{"formula": "δ-HfN", "xc": "r²SCAN", "V/N [Å³ per atom]": 11.6, "experiment": "volume = 11.53 Å³/atom (diffraction)"}
{"formula": "HfSi₂O₆", "sg": "C2", "case": "+1.6% biaxial strain parallel to (001), zero out-of-plane strain", "xc": "GGA-PBE", "average nearest-neighbor distance ⟨dNN⟩ [angstrom]": 1.669, "minimum distance from Si to its nearest neighbors [angstrom]": 1.632, "longest Si–neighbour distance in the first coordination sphere [angstrom]": 1.640}
{"formula": "Al₂BN₃", "sg": "P3m1", "case": "at 6 gigapascals", "xc": "vdW-DF-cx", "calculated band gap [eV]": 4.44}
{"formula": "SnSi₅", "sg": "P2₁/m", "case": "-1% isotropic strain within the (001) plane", "xc": "r²SCAN", "elastic strain energy [meV/atom]": 2.586, "average in-plane normal stress (+ tensile, − compressive) [GPa]": -1.900}